First-principles data

compound  symmetry  expt.  method  result
Ni₃O₈Zn₂  P6₃mc, No. 186  -  r2SCAN+U  electron DOS mass m_de 2.3 m_0; conduction band effective density of states N_c at 300 K 9e+19 cm⁻³; ΔE to next CB 0.12 eV; effective hole mass 4.7 m_0; hole DOS mass m_dh 7.5 m_0; VB effective density of states at 300 K 5.1e+20 cm⁻³
La₂RuY  Pnma, No. 62  -  r2SCAN  principal EFG component V_zz at the La site 8.23 ×10²¹ V/m²; asymmetry parameter η of the La EFG tensor 0.79; La quadrupolar coupling constant C_Q (absolute value) 41.0 MHz; highest ν_NQR(La) 8.20 MHz; principal EFG component V_zz at the Y site -8.02 ×10²¹ V/m²; asymmetry parameter η of the Y EFG tensor 0.61
Br₆CdKV  C2/c, No. 15  -  r2SCAN+U+rVV10  shortest V–Br distance 2.54 angstrom; shortest Cd–Br distance 2.75 angstrom; shortest K–Br distance 3.21 angstrom
CaY2  P-3m1  -  r2SCAN  atomic volume 36.2 Å³ per atom
Au₁₃Ga₅  Pm, No. 6  -  r2SCAN  atomic volume 17.0 Å³ per atom
vanadium pentoxide (V₂O₅)  Cmcm, No. 63  V2O5 (Pmmn): smallest direct gap 2.3 eV (powder, diffuse reflectance)  GW (G0W0@r2SCAN)  calculated direct gap E_g^dir 4.23 eV; spectral weight of the quasiparticle peak at the VBM 0.72; CBM quasiparticle weight Z 0.71
CrNa₄O₈Sc₃  R3̄m, No. 166  -  r2SCAN+U  mean atomic spin moment of chromium including its induced spin density 3 μB
Zr5Ru6Sn  Immm  -  r2SCAN  heat of formation -0.69 eV per atom
Au₃SiY₄  Pmm2, No. 25  -  r2SCAN  atomic volume 23.7 Å³ per atom
AlGaZn  I4mm, No. 107  -  r2SCAN  average Bader charge of Zn -0.24 e; average Bader charge of Ga -0.31 e; average Bader charge of Al 0.55 e
K2Sb4S7  C2/c  -  r2SCAN+rVV10  DOS-weighted average of E − E_VBM over occupied S 3p states -2.23 eV
CeNbO₅Tl  C2/c, No. 15  -  HSE06  calculated direct gap E_g^dir 3.50 eV; calculated band gap with SOC 3.34 eV; calculated smallest same-k valence-to-conduction gap with SOC 3.38 eV
Cr₂FeNi  Pmmm, No. 47  -  r2SCAN  intensity reflection coefficient at 450 nm 59 %; intensity reflection coefficient at 550 nm 63 %; intensity reflection coefficient at 633 nm 61 %; intensity reflection coefficient at 650 nm 60 %
Li₄O₄Sn  Cmcm, No. 63  -  r2SCAN  calculated smallest same-k valence-to-conduction gap with SOC 3.40 eV
InNiSc₃  P6₃/mmc, No. 194  -  r2SCAN  In 5p electron count per atom (filled states) 2.9; occupied In 5p band center relative to the Fermi level -1.82 eV
C12H14N2O4SZn  P-1  -  r2SCAN+rVV10  average Bader charge of N -1.35 e; average Bader charge of H 0.15 e; average Bader charge of Zn 1.33 e; average Bader charge of C 0.16 e; average Bader charge of O -1.34 e; average Bader charge of S 2.59 e